First-principles data

tetragonal rutile SnO₂, under biaxial strain of -2% in the (110) plane by HSE06 hybrid DFT → calculated minimum vertical band gap 3.229 eV [measured: unstrained SnO2 (rutile, P42/mnm): band gap 3.7 eV (0 K)]
In2Al2PAs3 (space group P-4m2), +2% biaxial strain in the (110) plane by HLE17 → calculated minimum vertical band gap 0.922 eV
Li₂ZrO₃ (space group C2/c, monoclinic) by LMBJ → calculated minimum vertical band gap 6.017 eV [measured: smallest direct gap 5.5 eV (powder, UV-vis diffuse reflectance)]
ZnCN2 (space group R-3m) by DSH → calculated minimum vertical band gap 5.383 eV
BeZn₃SSe₃ (space group P3m1, trigonal) by DD-RSH-CAM → calculated minimum vertical band gap 3.504 eV
MgZn₂Se₃ (space group P3m1, trigonal) by HSE06@PBE → calculated minimum vertical band gap 2.555 eV
In5Ga2As3P4 (space group R3m) by HSE06 hybrid DFT → calculated minimum vertical band gap 0.749 eV
MgCd3Te4 (space group P-4m2), on the lattice of MgZn3Te4 by HSEsol → calculated minimum vertical band gap 2.288 eV